Computed values

| compound | space group | case | functional | remark | calculated band gap [eV] | measured |
|---|---|---|---|---|---|---|
| RbAu2As | I41/amd | - | HSEsol | - | 1.26 | - |
| TmAgTe2 | Pmc21, #26 | - | HSE06 | 4f levels left out | 1.93 | - |
| lithium gallium sulfide | Pna21, #33 | - | r2SCANh | - | 4.32 | band gap 4.15 eV |
| Cu3MnO4 | C2/m, #12 | - | r2SCAN+U | - | 0.54 | - |
| Ca3Be2F10 | P-1, #2 | - | GGA-PBE | - | 6.85 | - |
| RbNaPbF6 | P312 | - | r²SCAN | - | 4.57 | - |
| TcO(SO4)·H2O | C2, #5 | - | r²SCAN | - | 1.50 | - |
| BaAgSeF | P4/nmm, #129 | - | r2SCAN+rVV10 | - | 1.77 | - |
| WFeSi | Cmcm, #63 | no spin | r²SCAN | - | 0.00 | - |
| lead(II) metavanadate | C2/m, #12 | - | HSE06 | - | 3.05 | PbV2O6 (Pnma): band gap 2.6 eV |
| 2H-LiTaS2 | - | - | BEEF-vdW | - | 0.79 | - |
| Cs2TlICl4 | P4/mmm, #123 | - | HSE06 | - | 2.43 | - |
| diarsenic trioxide | Pnn2, #34 | - | GGA-PBE | - | 1.44 | As2O3 (phase not stated): band gap 4.0 eV |
| rubidium germanium tribromide | P212121, #19 | - | r2SCAN+rVV10 | - | 3.16 | RbGeBr3 (perovskite): band gap 2.74 eV |
| Tl2AgI3 | R-3 | - | HSEsol | - | 2.94 | - |
| Th3Pt3Sb4 | I-43d | - | r²SCAN | - | 1.04 | - |
| beta-CsBiS2 | P21/c | - | HSEsol | - | 2.32 | band gap 1.43 eV (β, CsSbS2 type) |
| BaCoO3 | C2/c | - | r2SCAN+U | - | 1.63 | - |
| potassium trichloronickelate(II) | P63/mmc, #194 | - | GGA-PBE | - | 1.31 | - |
| trilithium tantalate | P63mc, #186 | - | HSE06 | - | 7.03 | Li3TaO4 (alloy, Fm-3m): band gap 4.65 eV |
| Fe3Al2Si3O12 | Ia-3d | - | r2SCAN+U | - | 3.20 | - |
| LiHoO2 | R-3m, #166 | - | HSE06 | 4f levels left out | 6.12 | - |
| indium oxide chloride | Pmmn, #59 | - | HSE06 | - | 4.00 | - |
| CuNbS3 | Pnma | start: r²SCAN | GW (G₀W₀@r2SCAN) | - | 0.67 | - |